DFT results

rhombohedral ordered KTa₀.₅Nb₀.₅O₃ [R3m, no. 160] (+2.25% biaxial strain in the (0001) plane) was studied in DFT (r2SCAN) (remark: doubtful), where its hole effective mass m_h* harmonically averaged over directions equals 1.661 m_0. A freestanding sheet of SbVS₄ was studied in DFT (LDA), where its net magnetization equals 0.00 Bohr magnetons per atom. hexagonal BeSc₂P₂S [P6̄m2, no. 187] (at 6 GPa) was studied in SCAN, where its cell volume per atom equals 19.7 Å3/atom. trigonal ordered In₀.₂₅Ga₀.₇₅N [P3m1, no. 156] was studied in DFT (r2SCAN), where its cell volume per atom equals 12.4 Å3/atom. Within DFT-PBEsol, a sheet of NbWSe4 is found to have a mean nearest-neighbour distance of 2.536 Å, a vertical height h between the lowest and highest atoms of 3.402 Å, a cell length a of 3.352 Å, a lattice parameter b of 5.803 Å and an average nearest-neighbor distance at the 3-coordinate Se site of 2.555 Å. Within DFT-PBEsol, orthorhombic ordered Hf₀.₂₅Ti₀.₇₅O₂ [C222, no. 21] (+2.25% uniaxial strain along [100]) is found to have an electron effective mass m* of 0.65 m_0. Within MACE-MPA-0 (machine-learned potential), Li2TaNbO6 [R3] is found to have a cell volume per atom of 11.0 Å3/atom. hexagonal SnO₂ [P6₄22, no. 181] was studied in PBEsol+D3, where its ΔH_f equals -1.09 eV/atom. Experiment gives SnO2 (rutile, P42/mnm) a formation enthalpy of -138.8 kcal/mol. Within PBE+D3(BJ), Sn4Se5S3 [Cm] (Cm order with 58% unlike pairs) is found to have a cell volume per atom of 24.4 Å3/atom. Cu2AlSb [Pmn21] (+1.5% uniaxial strain along [001]) was studied in DFT-PBE, where its D(E) averaged from about 0.2 eV below to about 0.2 eV above E_F equals 0.325 states/eV per atom, its energy relative to the unstrained structure equals 1.217 meV/atom and its σ (uniaxial, tension positive) equals 1.417 GPa. Within DFT (r2SCAN), KCdI3 [Pm-3m] is found to have a cell volume per atom of 41.9 Å3/atom. Within hybrid DFT (HSE06), cubic ZnMgFeH₆ [F4̄3m, no. 216] is found to have a calculated electronic band gap of 3.98 eV. Within DFT (r2SCAN), monoclinic ordered Sc₀.₇₅In₀.₂₅N [C2/m, no. 12] (C2/m order with 46% unlike pairs) is found to have a cell volume per atom of 11.8 Å3/atom. Within DFT-PBEsol, a sheet of FeTe is found to have a work function φ of 4.38 eV. tetragonal ordered Zr₀.₅Ti₀.₅N [P4/mmm, no. 123] was studied in MS2, where its D(E) averaged from about 0.2 eV below to about 0.2 eV above E_F equals 0.405 states/eV per atom and its mean carrier speed at the Fermi energy equals 7.498 10⁵ m/s. C15 ThIr₂ was studied in DFT-PBEsol, where its ΔH_f equals -0.80 eV/atom. In experiments on ThIr2 (Fd-3m), the formation enthalpy is -234 kJ/mol (give or take 0.035, by high-temperature direct synthesis calorimetry).